monoclinic C6Br6 (#14) (biaxial ε∥ = +1.5%, (100) plane) was studied in CHGNet 0.3.0+D3(BJ) (machine-learned potential) (remark: doubtful: it relaxed to a cell whose proportions differ from the given one's by over 8%), where its V/N equals 21 Å3/atom. tetragonal Pb3Cd2S5 (#139) was studied in MACE-MPA-0 (machine-learned potential), where its V/N equals 25 Å3/atom. Within DFT (PBEsol), cubic NaMoF6 (#225) is found to have a V/N of 18 Å3/atom. In the lab, it shows a volume of 17.19 Å³/atom (diffraction). Within HSE06 hybrid DFT, monoclinic K2PdHg2Cl8 (#12) (biaxial ε∥ = +3%, (100) plane) is found to have a V/N of 31 Å3/atom.